Simulation summary

Calculations on a neutral zinc-on-magnesium antisite defect (site 2 of 2) in ordered Mg0.5Zn0.5O [Cmmm] (24-atom cell, from the pure elements) with PBEsol yield a formation energy of 2.85 eV.
With BEEF-vdW, we obtain for Zr2Pt9Sn [P4/mmm] a density of states within about 0.4 eV of the Fermi level of 0.256 states/eV per atom.
Calculations on a (110) slab of HfNH [F-43m] (7.0 Å film) with HSE06 yield a surface energy of 1.51 J/m².
With SevenNet-l3i5 (machine-learned potential), we obtain for Ni2CuAl [I-4m2] a shear modulus (Hill average) of 53.23 GPa, a Young's modulus (Hill average) of 145.9 GPa, an elastic constant C11 of 216.4 GPa, an elastic constant C12 of 181.1 GPa, an elastic constant C13 of 164.5 GPa and an elastic constant C33 of 237.4 GPa.
With rVV10, we obtain for a two-dimensional (2D) nanosheet of 1T-niobium ditelluride (1 layer) a formation energy of -0.23 eV per atom.
With r²SCAN, we obtain for a (110) slab of In2GeTe [I-42d] (9.0 Å film) an electron affinity of 3.77 eV.
Calculations on a neutral Ga vacancy in YRu2Ga2B [P4/mmm] (24-atom cell) with PBEsol yield a density of states within about 0.4 eV of the Fermi level of 0.453 states/eV per atom.
Calculations on Sc4Ru3Pd [P4/mmm] with r²SCAN+SOC yield a density of states within about 0.4 eV of the Fermi level of 0.540 states/eV per atom.
With r²SCAN, we obtain for NaLiBa2H6 [P4/mmm] a calculated widest gap near the Fermi level of 2.729 eV and a calculated gap between filled and empty levels of 2.729 eV.
Calculations on the (110) surface of Ca2LaCu [P4mm] (5.1 Å film) with r²SCAN yield a surface energy of 0.58 J/m².
With HISS, we obtain for a (100) slab of ordered AlP0.6As0.4 [C2] (8.8 Å film) (remark: doubtful: it includes the strain energy of another functional's geometry) a surface energy of 1.69 J/m².
With PBEsol, we obtain for Sn3GeSi2 [Cm] a bulk modulus of 58 GPa.
With r²SCAN+rVV10, we obtain for palladium-site platinum in PdGeS3 [C2/m] (16.7% Pt) a calculated widest gap near the Fermi level of 1.326 eV and a calculated gap between filled and empty levels of 1.326 eV.
Calculations on Au5Ag2Al [Pbam] with r²SCAN yield a density of states within about 0.4 eV of the Fermi level of 0.244 states/eV per atom.
With PBEsol+SOC, we obtain for a (10-11) slab of TiPt2Al4 [R-3m] (10.9 Å film) (remark: doubtful: it includes the strain energy of another functional's geometry) a surface energy of 1.90 J/m².
Calculations on a neutral chlorine vacancy in LiAgCl2 [P-4m2] (32-atom cell) with HSE06 yield a calculated widest gap near the Fermi level of 1.969 eV, a calculated gap between filled and empty levels of 1.106 eV, a net spin moment of the cell of 1 μB and a largest spin moment on one atom of 0.145 μB.
With PET-OMat-S (machine-learned potential), we obtain for CdZn3S2Se2 [Cm] a lowest optical phonon at the zone centre (negative if imaginary) of 51.87 cm⁻¹.
Calculations on a (100) slab of InGa3Al2P6 [C2] (11.7 Å film) with PBEsol yield a calculated smallest direct gap of 1.099 eV.
Calculations on PdTl2F6 [P-3m1] with LDA yield a formation energy of -1.82 eV per atom.
With PBEsol, we obtain for a (010) slab of AgGa2Al3 [C2/m] (13.0 Å film) a density of states within about 0.2 eV of the Fermi level of 0.372 states/eV per atom.
Calculations on Cd3ZnSe3Te [Cm] with HISS yield a calculated band gap of 1.67 eV.
Calculations on the (100) surface of CsRbH2Cl4 [I422] (10.7 Å film) with SG4 yield an ionization energy of 6.70 eV.
Calculations on Hg2Zn3SeTe4 [Cm] with Stillinger-Weber (force field) yield a volume of 29.3 Å³ per atom.
With HSE06, we obtain for Y2Au2SiGe [Cm] a calculated band gap of 0.00 eV.
Calculations on CoNiAu2Sn8 [I4/mmm] with vdW-DF3-opt1 yield a volume of 22.4 Å³ per atom.
Calculations on Y2CoIr2Rh [C2/m] with LDA yield a volume of 16.3 Å³ per atom.
With HSE06+D3(BJ), we obtain for ZrTiSnS6 [R3] an electron effective mass of 0.71 electron masses.
Calculations on a (001) slab of orthorhombic perovskite calcium iridate (5.3 Å film) with HSE06 (remark: doubtful: it includes the strain energy of another functional's geometry) yield a surface energy of 1.43 J/m².
Calculations on a neutral fluorine vacancy (site 3 of 6) in BaBi2F12 [P-1] (30-atom cell) with rVV10 yield a net spin moment of the cell of 1 μB and a largest spin moment on one atom of 0.245 μB.
With PBEsol, we obtain for a slab cut parallel to the (110) plane of YMnAu4 (about 8 Å thick) a work function of 4.19 eV.
Calculations on V substituting for W in β-WB [Cmcm] (1 in 14) with r²SCAN yield a substitution energy of -1.44 eV.
With PBEsol, we obtain for Cd2As2O7 (cadmium pyroarsenate) [P-1] a volume of 13.8 Å³ per atom. Experiment gives Cd2As2O7 (C2/m) a volume of 13.55 Å³/atom (293 K, diffraction).